First-principles data

PBE+D3(BJ) predicts that a sheet of NiCrO4 [C2/m] (1 layer) has a ΔE$_f$ of -1.14 eV per atom.
rSCAN gives lautite (CuAsS) [Pnma] (remark: doubtful: it includes the strain energy of another functional's geometry) a ΔE$_f$ of -0.25 eV per atom. When CuAsS (Pnma) is measured, the formation enthalpy is -64.11 kJ/mol (298 K, EMF with Cu+ solid electrolyte).
PET-MAD-S 1.6 (machine-learned potential) predicts that HfSn5C6 [P31m] has a ΔE$_f$ of 0.55 eV per atom.
SevenNet-0 (machine-learned potential) predicts that GeTiO$_4$ [P312] has a ΔE$_f$ of -2.35 eV per atom.
LDA gives Cs2Rb2WSeO6 [P3] a ΔE$_f$ of -1.86 eV per atom.
PBEsol+D3(BJ) predicts that ordered Cd$_{0.2}$Zn$_{0.8}$Se [I-4m2] (remark: doubtful: it includes the strain energy of another functional's geometry) has a ΔE$_f$ of -0.57 eV per atom.
PET-MAD-S 1.6 (machine-learned potential) gives Al$_3$GaSb$_3$As [Pm] a ΔE$_f$ of -0.30 eV per atom.
PBEsol predicts that BaCP$_2$ [R-3m] has a ΔE$_f$ of -0.03 eV per atom.
LDA gives ordered Ge$_{0.5}$Si$_{0.5}$O$_2$ [C2] a ΔE$_f$ of -2.44 eV per atom.
MACE-MPA-0 (machine-learned potential) gives an atomically thin sheet of WNbS$_4$ [Pm] (1 ML) (remark: doubtful: it includes the strain energy of another functional's geometry) a ΔE$_f$ of -0.93 eV per atom.
r2SCAN gives SrBa$_2$Si$_6$N$_2$O$_{12}$ [P3] a ΔE$_f$ of -2.96 eV per atom.
PET-OMAD-S (machine-learned potential) gives HfZrN2 [Pmmn] a ΔE$_f$ of -1.93 eV per atom.
SevenNet-l3i5+D3(BJ) (machine-learned potential) gives MgGeO$_3$ [C2/m] a ΔE$_f$ of -2.12 eV per atom. Experimentally, MgGeO3 (phase not stated) has a formation enthalpy of -1208.3 kJ/mol (298 K).
PET-MAD-S 1.6 (machine-learned potential) predicts that a 2D slab of Bi2Sb2SeSTe4 has a ΔE$_f$ of -0.26 eV per atom.
PBE predicts that AlGaInSb$_2$As [Pm] (remark: doubtful: it includes the strain energy of another functional's geometry) has a ΔE$_f$ of -0.17 eV per atom.
PET-MAD-S 1.6 (machine-learned potential) predicts that ZrTaCN [P4/mmm] has a ΔE$_f$ of -1.25 eV per atom.